Simulation summary

We ran AM05 on ordered PbS0.25Se0.25Te0.5 (Pmmm, orthorhombic) and found that its calculated E_gap is 0.18 eV.

We ran r2SCANh on TiSiC2 (P3m1, trigonal) (P = 3 GPa) and found that its calculated E_gap is 1.92 eV.

When ordered In0.5Al0.5P0.5As0.5 (R3m, rhombohedral) (at the lattice parameters of InGaPAs) is calculated with r²SCAN, the calculated E_gap is 1.27 eV.

When YIn2AlN4 (I-4m2, tetragonal) is calculated with GGA-PBE (remark: doubtful: the gap is so narrow that the bands may be crossed or inverted), the calculated E_gap is 0.14 eV.

When Mg2GeSiO6 (Cc) is calculated with HSE06@PBE, the calculated E_gap is 5.54 eV.

We ran GGA-PBEsol on AgInMo2O8 (I-4, tetragonal) and found that its calculated E_gap is 0.80 eV. When AgInMo2O8 (phase not stated) is measured, the optical gap is 2.25 eV (powder, nanostructure, hydrothermal nanosheets, UV-vis diffuse reflectance).

When AuGaS2 (P4/nmm, tetragonal) (at the lattice parameters of AuGaSe2) is calculated with PBE+D3(BJ), the calculated E_gap is 0.00 eV.

When Al5GaP6 (P31m, trigonal) ((0001) in-plane biaxial strain of +1.6%) is calculated with GGA-PBE, the calculated E_gap is 1.70 eV.

When a sheet of InGaTe2 is calculated with HSEsol, the calculated E_gap is 2.09 eV.

We ran GGA-PBE on In4PAsSb2 (Fmm2) and found that its calculated E_gap is 0.00 eV.

We ran LAK on Ni2AgCu3 (Pm) and found that its calculated E_gap is 0.00 eV.

We ran LDA (VWN) on cubic double perovskite Sr2CaWO6 and found that its calculated E_gap is 2.73 eV. As measured, Sr2CaWO6 (P21/c) has a band gap of 3.6 eV (powder, diffuse reflectance).